Calculated properties

formula  space group  case  functional  remark  result  expt.
TaNiB  Cmcm, no. 63  -  BEEF-vdW  doubtful: it includes the strain energy of another functional's geometry  E_f -0.61 eV per atom  -
Ga₂Al₂BAs₅  R3m, no. 160  -  r2SCAN  -  lowest ω_opt(Γ) (< 0 if imaginary) 47.96 cm^-1  -
Sc₄PdNi₂Cu  R3̄m, no. 166  -  PBEsol  without LO-TO splitting  highest optical phonon frequency at Γ 257 cm^-1  -
K5H4F  C2/m  -  PET-MAD-S 1.6 (machine-learned potential)  -  atomic volume 21.4 Å³/atom  -
ordered ZrS₁.₅Te₀.₅  P3m1, no. 156  -  r2SCAN+rVV10  -  lowest ω_opt(Γ) (< 0 if imaginary) 26.26 cm^-1  -
Zr₂MoPd  P4/mmm, no. 123  -  r2SCAN  -  atomic volume 18.5 Å³/atom  -
Zn₂SeCl₂  P3̄m1, no. 164  cell parameters taken from Zn₂SCl₂  LDA  -  theoretical E_gap 0.19 eV  -
Cs2SrZn2Se4  C2/m  -  optB86b-vdW  doubtful: it includes the strain energy of another functional's geometry  E_f -1.25 eV per atom  -
AuCuInGaTeSe₃  P1, no. 1  -  PBEsol  -  mean Se–neighbor distance (4 nearest neighbors) 2.516 Å  -
Pd3CuAg2O6  P2/m  on the lattice of Pd3Ag2AuO6  r2SCAN  without LO-TO splitting  highest optical phonon frequency at Γ 560 cm^-1  -
LaYGaSi  F4̄3m, no. 216  -  LDA  -  D(E) averaged from about 0.2 eV below to about 0.2 eV above E_F 0.725 states/eV per atom; ⟨v_F⟩ 4.276 10⁵ m/s  -
Ba₂AuAs  Fm3̄m, no. 225  -  HISS+SOC  -  lowest ω_opt(Γ) (< 0 if imaginary) 56.43 cm^-1  -
Cs₂LiAlCl₆  Fm3̄m, no. 225  cell parameters taken from Cs₂LiScCl₆  HSE06  -  average nearest-neighbor distance 2.667 Å; mean bond length between the Al site and its 6 nearest neighbours 2.362 Å  -
fcc Al  -  -3.6% strain along [111], no Poisson relaxation  r2SCAN  -  D(E) averaged from about 0.2 eV below to about 0.2 eV above E_F 0.337 states/eV per atom; ⟨v_F⟩ 15.49 10⁵ m/s; Drude plasma energy ħω_p averaged over directions 12.44 eV; bare in-plane plasma frequency ω_p,ab 12.62 eV; ħω_p,c 12.06 eV; ρ_0λ averaged over transport directions 5.368 10⁻¹⁶ Ω m²  unstrained Al (Fm-3m): plasma energy 12.3 eV (Drude fit to optical data), plasma energy 14.8 eV, plasma energy 12.5 eV (by fitting optical data), product of resistivity and mean free path 7.6 10⁻¹⁶ Ω m² (single crystal, by Fuchs' model, residual resistivity against thickness)
PbZn₃Se₃Te  Pmm2, no. 25  -  HISS  -  theoretical E_gap 1.64 eV  -
TiRu₂Al₃  Pm, no. 6  -  PBEsol  -  intrinsic resistivity at 300 K 47.4 μΩ·cm  -
LaIrH₆  R3̄m, no. 166  -2.4% (112̄0) biaxial strain  PBEsol  -  ε_s 25.2  -
BeAg₂SnSe₄  I4̄2m, no. 121  -  HSE06  -  theoretical E_gap 0.75 eV  -
Rb₂AgIrCl₆  I4/m, no. 87  -  r2SCAN  -  Voigt–Reuss–Hill shear modulus 8.33 GPa; VRH Young's modulus 23.15 GPa; second-order elastic constant C11 49.96 GPa; second-order elastic constant C12 25.19 GPa; second-order elastic constant C13 30.77 GPa  -
Sc₂RuNi  P4/mmm, no. 123  at p = 10 GPa  vdW-DF3-opt2  doubtful  ⟨v_F⟩ 3.956 10⁵ m/s  -
Cd3Al2GaSb3Te3  Cm  -  MVS  doubtful  conduction-band effective mass 0.15 mₑ  -
Th₂NAsO  P3m1, no. 156  +1.5% (0001) biaxial strain  r2SCAN  -  lowest ω_opt(Γ) (< 0 if imaginary) 88.62 cm^-1; mean electronic dielectric constant ε_∞ 8.501; directionally averaged long-wavelength refractive index 2.916  -
ZrTi₂Co₆Ge₃  Immm, no. 71  -  PET-OMat-S (machine-learned potential)  -  bulk elastic modulus 171 GPa  -
ZrAgCd2  P4/mmm  on the lattice of ZrAgIn2  HSE06  -  D(E) averaged from about 0.2 eV below to about 0.2 eV above E_F 0.835 states/eV per atom; ⟨v_F⟩ 3.960 10⁵ m/s  -